PBE predicts that ordered Zr0.5Ti0.5Si2 (space group Amm2) (uniaxial strain ε = -1% along [010]) has a unit cell dimension a of 3.634 Å, a b of 3.588 Å, a c-axis lattice parameter of 14.29 Å, a calculated density of 4.482 g cm⁻³, an average nearest-neighbor distance of 2.538 Å and a smallest first-neighbour distance of titanium of 2.614 Å. PBE gives RhCu (space group P-6m2) a unit cell dimension a of 2.664 Å, a c-axis lattice parameter of 4.330 Å, a calculated density of 10.38 g cm⁻³ and an average nearest-neighbor distance of 2.656 Å. PBEsol gives phenacite-type Ge3N4 a unit cell dimension a of 8.057 Å, a c-axis lattice parameter of 3.085 Å, a calculated density of 5.246 g cm⁻³, an average nearest-neighbor distance of 1.837 Å, a smallest first-neighbour distance of germanium of 1.835 Å and a longest Ge–X distance (X = first-shell neighbor) of 1.850 Å. As measured, Ge3N4 (P63/m) has a = 8.032, c = 3.078 Å (β). As measured, Ge3N4 (phase not stated) has a density of 5.2 g/cm³. PBE gives TiMoCo4 (space group P-6m2) a unit cell dimension a of 4.710 Å, a c-axis lattice parameter of 7.595 Å, a calculated density of 8.640 g cm⁻³, an average nearest-neighbor distance of 2.440 Å, a smallest first-neighbour distance of molybdenum of 2.680 Å and a longest Mo–X distance (X = first-shell neighbor) of 2.896 Å. rev-vdW-DF2 predicts that MnCl2 (space group C2/m) has a unit cell dimension a of 6.306 Å, a b of 3.649 Å, a c-axis lattice parameter of 6.172 Å, a calculated density of 3.131 g cm⁻³, an average nearest-neighbor distance of 2.522 Å and a conventional unit-cell parameter β of 110.0 degrees. When MnCl2 (scacchite, R-3m) is measured, the density is 3 g/cm³ (X-ray cell). PBE gives Co4AlSiO8 (space group F-43m) (-1.2% uniaxial strain along [111]) a unit cell dimension a of 8.204 Å, a calculated density of 5.038 g cm⁻³, an average nearest-neighbor distance of 1.807 Å, a smallest first-neighbour distance of oxygen of 1.675 Å, a longest O–X distance (X = first-shell neighbor) of 1.777 Å and an average strain perpendicular to the loading direction of 0.388 %. PBE gives Ga2AlPAs2 (space group Imm2) (biaxially strained by -1% in the (001) plane) a unit cell dimension a of 3.965 Å, a b of 11.89 Å, a c-axis lattice parameter of 5.708 Å, a calculated density of 4.284 g cm⁻³, an average nearest-neighbor distance of 2.414 Å and a smallest first-neighbour distance of phosphorus of 2.385 Å. PBEsol predicts that tetragonal CrB has a unit cell dimension a of 2.893 Å, a c-axis lattice parameter of 15.54 Å, a calculated density of 6.415 g cm⁻³, an average nearest-neighbor distance of 1.953 Å, a smallest first-neighbour distance of boron of 1.769 Å and a longest B–X distance (X = first-shell neighbor) of 1.769 Å. As measured, it has a = 2.94, c = 15.72 Å (MoB type (low-temperature modification)) and a density of 6200 kg/m³ (tetragonal). PBE gives AlCu (space group Pm-3m) a unit cell dimension a of 2.987 Å, a calculated density of 5.642 g cm⁻³, an average nearest-neighbor distance of 2.587 Å, a smallest first-neighbour distance of aluminum of 2.587 Å and a longest Al–X distance (X = first-shell neighbor) of 2.587 Å. As measured, AlCu (η, C2/m) has a density of 5.31 g/cm³. PBE predicts that WSiC2 (space group P3m1) has a unit cell dimension a of 3.104 Å, a c-axis lattice parameter of 11.17 Å, a calculated density of 8.408 g cm⁻³, an average nearest-neighbor distance of 1.935 Å, a smallest first-neighbour distance of silicon of 1.890 Å and a longest Si–X distance (X = first-shell neighbor) of 1.932 Å. r2SCAN gives Hf2TiVO8 (space group Cm) (biaxially strained by -2% in the (100) plane) a unit cell dimension a of 12.65 Å, a b of 3.789 Å, a c-axis lattice parameter of 6.590 Å, a calculated density of 6.332 g cm⁻³, an average nearest-neighbor distance of 1.878 Å and a smallest first-neighbour distance of vanadium of 1.759 Å. PBEsol predicts that ordered Mg0.2Zn0.8O (space group P3m1) has a unit cell dimension a of 3.248 Å, a c-axis lattice parameter of 25.95 Å, a calculated density of 5.124 g cm⁻³, an average nearest-neighbor distance of 1.973 Å, a smallest first-neighbour distance of magnesium of 1.961 Å and a longest Mg–X distance (X = first-shell neighbor) of 1.983 Å. r2SCAN gives IrMoO5 (space group Amm2) (-0.8% biaxial strain in the (001) plane) a unit cell dimension a of 3.733 Å, a b of 3.890 Å, a c-axis lattice parameter of 12.43 Å, a calculated density of 6.776 g cm⁻³, an average nearest-neighbor distance of 1.875 Å and a smallest first-neighbour distance of iridium of 1.867 Å. PBE predicts that MnS (space group R-3m) has a unit cell dimension a of 3.642 Å, a c-axis lattice parameter of 8.819 Å, a calculated density of 4.277 g cm⁻³, an average nearest-neighbor distance of 2.566 Å, a smallest first-neighbour distance of manganese of 2.566 Å and a longest Mn–X distance (X = first-shell neighbor) of 2.566 Å. Experimentally, MnS (cubic) has a density of 3.99 g/cm³ (298 K). PBEsol gives hexagonal-diamond Ge (space group P63/mmc) (uniaxial strain ε = -1.5% along [11-20]) a unit cell dimension a of 3.993 Å, a c-axis lattice parameter of 6.596 Å, a calculated density of 5.347 g cm⁻³, an average nearest-neighbor distance of 2.438 Å, a smallest first-neighbour distance of germanium of 2.438 Å and a longest Ge–X distance (X = first-shell neighbor) of 2.463 Å. Measurements on Ge (P63/mmc) find a = 3.986, c = 6.577 Å (nanostructure, synchrotron X-ray diffraction). Measurements on unstrained Ge (Fd-3m) find a density of 5.33 g/cm³ (300 K, intrinsic). PBEsol predicts that a sheet of WSe2 (+3% uniaxial strain in its plane, at right angles to a shortest lattice vector) has a unit cell dimension a of 3.227 Å, a b of 6.053 Å, an average nearest-neighbor distance of 2.536 Å, a vertical distance between the top and bottom atoms of 3.744 Å, a smallest first-neighbour distance of tungsten of 2.501 Å and a longest W–X distance (X = first-shell neighbor) of 2.803 Å. r2SCAN gives Hf2ZrTiSi4 (space group Pm) (biaxially strained by -0.8% in the (010) plane) a unit cell dimension a of 5.157 Å, a b of 3.762 Å, a c-axis lattice parameter of 6.776 Å, a calculated density of 7.686 g cm⁻³, an average nearest-neighbor distance of 2.551 Å and a smallest first-neighbour distance of silicon of 2.428 Å. PBE predicts that VO (space group R-3m) has a unit cell dimension a of 3.184 Å, a c-axis lattice parameter of 6.595 Å, a calculated density of 5.759 g cm⁻³, an average nearest-neighbor distance of 2.142 Å, a smallest first-neighbour distance of oxygen of 2.142 Å and a longest O–X distance (X = first-shell neighbor) of 2.142 Å. Experimentally, VO (Fm-3m) has a density of 5.758 g/cm³. PBE gives HfTi3Si2Ge2 (space group Pm) (uniaxial strain ε = -2.4% along [100]) a unit cell dimension a of 5.022 Å, a b of 3.754 Å, a c-axis lattice parameter of 6.776 Å, a calculated density of 6.805 g cm⁻³, an average nearest-neighbor distance of 2.542 Å and a smallest first-neighbour distance of titanium of 2.549 Å. PBEsol predicts that ordered Sn1.5Si3.5C (space group P3m1) (at p = 6 GPa) has a unit cell dimension a of 3.810 Å, a c-axis lattice parameter of 18.61 Å, a calculated density of 4.094 g cm⁻³, an average nearest-neighbor distance of 2.211 Å, a smallest first-neighbour distance of tin of 2.097 Å and a longest Sn–X distance (X = first-shell neighbor) of 2.526 Å. PBEsol predicts that ordered ZnSe0.4Te0.6 (space group R3m) (biaxially strained by -2.4% in the (0001) plane) has a unit cell dimension a of 4.077 Å, a c-axis lattice parameter of 51.83 Å, a calculated density of 5.793 g cm⁻³, an average nearest-neighbor distance of 2.505 Å, a smallest first-neighbour distance of tellurium of 2.563 Å and a longest Te–X distance (X = first-shell neighbor) of 2.622 Å. rVV10 predicts that SnGe3TeSe3 (space group Pm) (biaxially strained by +0.8% in the (001) plane) has a unit cell dimension a of 4.598 Å, a b of 4.138 Å, a c-axis lattice parameter of 11.61 Å, a calculated density of 5.270 g cm⁻³, an average nearest-neighbor distance of 2.668 Å and a smallest first-neighbour distance of tellurium of 2.813 Å. PBE predicts that CsSmMnSe4 (space group P212121) has a unit cell dimension a of 6.446 Å, a b of 7.173 Å and a c-axis lattice parameter of 18.88 Å. PBE gives Nb3Cr2In4 (space group P63/mcm) a unit cell dimension a of 8.450 Å and a c-axis lattice parameter of 5.624 Å. r2SCAN predicts that RuMo2Si6 (space group P-3m1) has a unit cell dimension a of 3.660 Å, a c-axis lattice parameter of 11.88 Å, a calculated density of 5.563 g cm⁻³, an average nearest-neighbor distance of 2.458 Å, a smallest first-neighbour distance of ruthenium of 2.431 Å and a longest Ru–X distance (X = first-shell neighbor) of 2.438 Å. LDA gives Hf2TiSiO8 (space group I-4m2) (biaxially strained by -1% in the (001) plane) a unit cell dimension a of 6.551 Å, a c-axis lattice parameter of 6.152 Å, a calculated density of 7.055 g cm⁻³, an average nearest-neighbor distance of 1.765 Å, a smallest first-neighbour distance of titanium of 1.771 Å and a longest Ti–X distance (X = first-shell neighbor) of 1.771 Å. PBE+D3(BJ) gives WTaSe3Te (space group P3m1) a unit cell dimension a of 3.395 Å, a c-axis lattice parameter of 12.98 Å, a calculated density of 9.348 g cm⁻³, an average nearest-neighbor distance of 2.597 Å, a smallest first-neighbour distance of selenium of 2.556 Å and a longest Se–X distance (X = first-shell neighbor) of 2.569 Å. PBEsol gives SrCaHfIrO6 (space group I-4) a unit cell dimension a of 5.563 Å, a c-axis lattice parameter of 8.042 Å, a calculated density of 7.932 g cm⁻³, an average nearest-neighbor distance of 2.101 Å, a smallest first-neighbour distance of oxygen of 1.990 Å and a longest O–X distance (X = first-shell neighbor) of 2.044 Å. PBEsol gives Ti2CN (space group P4/mmm) (at 4 GPa) a unit cell dimension a of 2.989 Å, a c-axis lattice parameter of 4.232 Å, a calculated density of 5.348 g cm⁻³, an average nearest-neighbor distance of 2.113 Å, a smallest first-neighbour distance of nitrogen of 2.113 Å and a longest N–X distance (X = first-shell neighbor) of 2.116 Å. PBE predicts that YNbO4 (space group P21) has a unit cell dimension a of 5.243 Å, a b of 5.221 Å, a c-axis lattice parameter of 5.427 Å, a calculated density of 5.552 g cm⁻³, an average nearest-neighbor distance of 2.018 Å and a conventional unit-cell parameter β of 98.31 degrees. Measurements on YNbO4 (β-fergusonite, C2/c) find a density of 5.57 g/cm³ (calculated from cell). PBE predicts that VNbO4 (space group Cmmm) (at p = 4 GPa) has a unit cell dimension a of 6.586 Å, a b of 6.680 Å, a c-axis lattice parameter of 2.985 Å, a calculated density of 5.256 g cm⁻³, an average nearest-neighbor distance of 1.987 Å and an average V-site bond length (6 nearest neighbors) of 1.985 Å. PBE predicts that V4AlC3 MAX phase has a unit cell dimension a of 2.922 Å and a c-axis lattice parameter of 22.79 Å. In experiments on it, a = 2.93, c = 22.74 Å.